First-principles data

Task: estimate the r2SCAN+SOC result for Hf4TiC5 [C2/m].
Answer: DOS near EF (about ±0.4 eV) 0.129 states/eV per atom

Q: What does GGA-PBE give for Hf5Sb4 [P63/mcm, No. 193]?
A: The DOS near EF (about ±0.4 eV) is 0.579 states/eV per atom.

Q: What does GGA-PBE give for the (100) surface of HfO2 [Pca21] (7.8 Å film)?
A: The calculated minimum direct band gap is 4.047 eV.
Experimentally, bulk HfO2 (phase not stated) has a smallest direct gap of 5.9 eV.

Q: What does PBEsol+D3(BJ) give for a 2D sheet of Bi2Sb4Se6Te3 [C2/m, No. 12] (1 layer thick)?
A: The electron affinity χ is 4.52 eV.

Q: What does GGA-PBE give for a (001)-oriented surface of In2Ni3Sb2 [C2/m, No. 12] (10.3 Å slab)?
A: The mean nearest-neighbour (NN) spacing is 2.571 Å, the film thickness t from the outermost nuclear positions is 8.520 Å and the shortest nearest-neighbor distance is 2.504 Å.

Task: estimate the PBE+D3(BJ) result for β-GaTe (remark: doubtful: the gap is so narrow that the bands may be crossed or inverted).
Answer: calculated band-gap energy 0.02 eV
Experimentally, GaTe (P63/mmc) has a smallest direct gap of 1.45 eV (film, optical transmission).

Task: estimate the GFN1-xTB (tight binding) result for the neutral Ti vacancy in MoTiSe4 [P-6m2, No. 187] (24-atom supercell) (remark: doubtful: it relaxed to a cell whose proportions differ from the given one's by over 8%).
Answer: DOS near EF (about ±0.4 eV) 0.486 states/eV per atom

Q: What does GGA-PBEsol give for B substituting for C (next to 6 Mo) in NbMo3C2N2 [P3m1] (1 in 8)?
A: The DOS near EF (about ±0.4 eV) is 0.308 states/eV per atom.

Task: estimate the MACE-MPA-0 (machine-learned potential) result for ZrSiC2 [P63mc].
Answer: volume 13.3 Å^3/atom

Task: estimate the rev-vdW-DF2 result for a 2D sheet of Bi2PbSe4 [R-3m, No. 166] (layer count 2).
Answer: electron band mass 0.11 m_e

Q: What does PBE+D3 give for Si substituting for Ga (site 4 of 4) in Ga4TeSe3 [P3m1] (25% Si)?
A: The calculated gap between the highest occupied and lowest unoccupied levels is 0.000 eV.

Task: estimate the WC result for the (101) surface of Zr2Fe [I4/mcm] (4.2 Å film).
Answer: DOS near EF (about ±0.2 eV) 1.249 states/eV per atom

Task: estimate the LDA result for the (11-20) surface of MgAl2N2 [R-3m] (7.6 Å film).
Answer: ionisation energy 4.06 eV

Task: estimate the PET-MAD-S 1.6 (machine-learned potential) result for orthorhombic SnTi3.
Answer: volume 18.0 Å^3/atom

Task: estimate the r2SCAN+rVV10 result for a (001)-oriented surface of body-centered cubic Mo (6.3 Å slab).
Answer: work function 3.91 eV
When it is measured, the work function is 4.53 eV (bcc, single crystal, (001) face).

Q: What does PBEsol+D3(BJ) give for Ga2SeS [R3m, No. 160] (remark: doubtful: it includes the strain energy of another functional's geometry)?
A: The E_form is -0.60 eV/atom.

Task: estimate the GGA-PBEsol result for SnZrO4 [I41/amd, No. 141].
Answer: E_form -2.42 eV/atom

Q: What does r²SCAN give for a (11-20)-oriented surface of CrMo2WN4 [P-3m1, No. 164] (7.0 Å slab) (remark: doubtful: it includes the strain energy of another functional's geometry)?
A: The surface energy is 2.56 J m-2.

Task: estimate the PET-OMat-S (machine-learned potential) result for the neutral Cd vacancy in CdMgSSe [P3m1, No. 156] (36-site supercell, all Δμ = 0 relative to the elemental phases).
Answer: formation energy E_f 3.18 eV

Task: estimate the HSE06@PBE result for As3N5 [Imm2, No. 44].
Answer: calculated band-gap energy 2.27 eV

Q: What does LDA give for a (100)-oriented surface of NiCoBaAs2 [I-4m2, No. 119] (8.1 Å slab)?
A: The magnetic moment is 0.00 μB per atom.

Task: estimate the LAK result for VHf2NbO8 [I-4].
Answer: largest local spin magnetic moment μ_spin 1.840 μ_B

Q: What does GGA-PBE give for ZrMoS4 [P-6m2]?
A: The DOS near EF (about ±0.4 eV) is 0.171 states/eV per atom.

Task: estimate the GGA-PBE result for a (100)-oriented surface of delta-Ni2Si (7.4 Å slab).
Answer: work function 4.74 eV
In experiments on Ni2Si (Pnma), the work function is 4.9 eV.